Task: estimate the DFT-PBEsol result for Cu2GaBTe4 in I-4 (remark: doubtful).
Answer: ⟨ε∞⟩ 13.20 and directionally averaged long-wavelength refractive index 3.633

Q: What does DFT-PBEsol give for BeCdGeS4 in I-4, No. 82?
A: The ⟨ε∞⟩ is 6.482, the directionally averaged long-wavelength refractive index is 2.546 and the birefringence n∥ − n⊥ relative to the optic axis is -0.026.

Task: estimate the AM05 result for LuAlWO6 in P312.
Answer: ⟨ε∞⟩ 4.705, directionally averaged long-wavelength refractive index 2.169 and birefringence n∥ − n⊥ relative to the optic axis -0.098

Task: estimate the DFT-PBEsol result for wurtzite CdS in P63mc (+2% uniaxial strain along [0001], other dimensions held) (remark: doubtful).
Answer: ⟨ε∞⟩ 6.313 and directionally averaged long-wavelength refractive index 2.513
Experiment gives unstrained CdS (P63mc) an electronic permittivity of 5.27 (298 K) and a refractive index of 2.5 (average index).

Q: What does DFT (LDA) give for CdIn2SnO6 in R3, No. 146 (remark: doubtful)?
A: The ⟨ε∞⟩ is 5.032 and the directionally averaged long-wavelength refractive index is 2.243.

Q: What does DFT (r2SCAN) give for Al2Se5 in I4/m, No. 87?
A: The ⟨ε∞⟩ is 8.181 and the directionally averaged long-wavelength refractive index is 2.860.

Q: What does DFT (r2SCAN) give for LiHg2AlSe4 in I-4, No. 82 (+3% biaxial strain in the (110) plane) (remark: doubtful)?
A: The ⟨ε∞⟩ is 7.020 and the directionally averaged long-wavelength refractive index is 2.650.

Task: estimate the DFT-PBEsol result for K2LiScI2Br4 in I4/m, No. 87.
Answer: ⟨ε∞⟩ 3.891, directionally averaged long-wavelength refractive index 1.973 and birefringence n∥ − n⊥ relative to the optic axis 0.053

Task: estimate the AM05 result for Sr2PdPtO6 in P312, No. 149.
Answer: ⟨ε∞⟩ 4.921 and directionally averaged long-wavelength refractive index 2.218

Task: estimate the r2SCAN+D4 result for RbK3Na4S4 in I4mm (+3.6% shear strain between [100] and [001]).
Answer: ⟨ε∞⟩ 3.263 and directionally averaged long-wavelength refractive index 1.806

Task: estimate the DFT-PBEsol result for BeCd2STe2 in I-4m2 (remark: doubtful).
Answer: ⟨ε∞⟩ 7.880 and directionally averaged long-wavelength refractive index 2.807

Q: What does GAM give for TiSe2I2 in C2/m, No. 12 (remark: doubtful)?
A: The ⟨ε∞⟩ is 9.085 and the directionally averaged long-wavelength refractive index is 3.014.

Q: What does DFT (r2SCAN) give for AgAlSnTe2S2 in C2?
A: The ⟨ε∞⟩ is 7.385 and the directionally averaged long-wavelength refractive index is 2.717.

Q: What does r2SCAN+D3(BJ)-ATM give for CsKSb2SSe3 in P1, No. 1 (-0.75% biaxial strain in the (001) plane)?
A: The ⟨ε∞⟩ is 5.150 and the directionally averaged long-wavelength refractive index is 2.269.

Task: estimate the DFT (r2SCAN) result for MgZn5Te2Se4 in Cm, No. 8 (remark: doubtful).
Answer: ⟨ε∞⟩ 6.444 and directionally averaged long-wavelength refractive index 2.539

Task: estimate the HLE16 result for Ga3B4P7 in I-4m2, No. 119 (remark: doubtful).
Answer: ⟨ε∞⟩ 8.860 and directionally averaged long-wavelength refractive index 2.977

Q: What does r2SCAN+D3(BJ) give for beta-silicon nitride in P63/m, No. 176 (-2.25% uniaxial strain along [11-20])?
A: The ⟨ε∞⟩ is 4.000 and the directionally averaged long-wavelength refractive index is 2.000.
As measured, unstrained Si3N4 (P63/m) has an electronic permittivity of 4. As measured, unstrained Si3N4 (β, P63/m) has a refractive index of 2.05 (at 589 nm, least principal value).

Task: estimate the DFT (r2SCAN) result for K4Pt2SeS3 in C2, No. 5.
Answer: ⟨ε∞⟩ 5.098 and directionally averaged long-wavelength refractive index 2.258

Q: What does DFT (r2SCAN) give for KVOBr3Cl in P1, No. 1 (+0.75% biaxial strain in the (001) plane) (remark: doubtful)?
A: The ⟨ε∞⟩ is 3.976 and the directionally averaged long-wavelength refractive index is 1.994.

Task: estimate the DFT (r2SCAN) result for Ba2Ag5AsSe5S in Cm, No. 8 (remark: doubtful).
Answer: ⟨ε∞⟩ 9.573 and directionally averaged long-wavelength refractive index 3.094

Task: estimate the DFT (r2SCAN) result for Cd2Zn2SeTe3 in Cm, No. 8 (remark: doubtful).
Answer: ⟨ε∞⟩ 7.538 and directionally averaged long-wavelength refractive index 2.745

Q: What does DFT-PBEsol give for Sr2CaMg6N6 in P-31m, No. 162?
A: The ⟨ε∞⟩ is 6.011, the average κL at 300 K is 7.098 W/mK, the lattice contribution to the thermal conductivity normal to the c axis at 300 K is 7.752 W/mK, the c-axis κ_lat at 300 K is 5.790 W/mK, the κl,avg (300 K, no isotope scattering) is 7.180 W/mK and the directionally averaged long-wavelength refractive index is 2.452.

Task: estimate the DFT (r2SCAN) result for In4Bi3SbS12 in Pm.
Answer: ⟨ε∞⟩ 8.281 and directionally averaged long-wavelength refractive index 2.878

Task: estimate the DFT-PBEsol result for InGa2AlP4 in P-42m, No. 111 (+1% biaxial strain in the (001) plane) (remark: doubtful).
Answer: ⟨ε∞⟩ 10.30 and directionally averaged long-wavelength refractive index 3.209

Q: What does EV93 give for BaSrCaMoO6 in F-43m, No. 216?
A: The ⟨ε∞⟩ is 4.526, the directionally averaged long-wavelength refractive index is 2.127 and the birefringence n∥ − n⊥ relative to the optic axis is 0.000.

Task: estimate the DFT-PBEsol result for MgCd5S6 in Cm, No. 8 (-3.6% biaxial strain in the (010) plane) (remark: doubtful).
Answer: ⟨ε∞⟩ 5.915 and directionally averaged long-wavelength refractive index 2.432

Q: What does EV93 give for ZnCrO4 (zinc chromate) in P2/c, No. 13 (remark: doubtful)?
A: The ⟨ε∞⟩ is 8.812 and the directionally averaged long-wavelength refractive index is 2.969.

Q: What does GAM give for YInO3 in Pnma?
A: The ⟨ε∞⟩ is 4.354 and the directionally averaged long-wavelength refractive index is 2.087.

Task: estimate the DFT (r2SCAN) result for HgMg3Te4 in Amm2 (+2% uniaxial strain along [001], other dimensions held) (remark: doubtful).
Answer: ⟨ε∞⟩ 6.392 and directionally averaged long-wavelength refractive index 2.528

Task: estimate the DFT-PBEsol result for Bi2O2S (bismuth oxysulfide) in Pnnm, No. 58 (at 16 GPa) (remark: doubtful).
Answer: ⟨ε∞⟩ 11.39 and directionally averaged long-wavelength refractive index 3.374

Task: estimate the HLE16 result for Cs3BS2O in Pm, No. 6.
Answer: ⟨ε∞⟩ 1.992 and directionally averaged long-wavelength refractive index 1.412

Q: What does DFT-PBEsol give for Cs2K2ZnBi2 in R-3m (remark: doubtful)?
A: The ⟨ε∞⟩ is 6.309 and the directionally averaged long-wavelength refractive index is 2.512.